fluorite-type purple plague, under 10 GPa pressure by r2SCAN meta-GGA → phonon-limited resistivity at 300 K 5 μΩ cm; vs experiment: AuAl2 (face-centred cubic, Fm-3m) at ambient pressure: resistivity = 7.9 μΩ cm
LuH2 (lutetium dihydride) (Fm-3m, No. 225), at the lattice parameters of LaH2 by DFT (PBEsol) → phonon-limited resistivity at 300 K 52 μΩ cm; vs experiment: unstrained LuH2 (cubic fluorite, Fm-3m): resistivity = 9.3 μΩ cm (295 K, four-probe resistivity)
Ag1 Al2 Ti1 (P-6m2, No. 187) by r2SCAN meta-GGA → phonon-limited resistivity at 300 K 24 μΩ cm
L12 TaCo3, uniaxial [001] strain of +2%, laterally clamped by DFT (PBEsol) → phonon-limited resistivity at 300 K 13 μΩ cm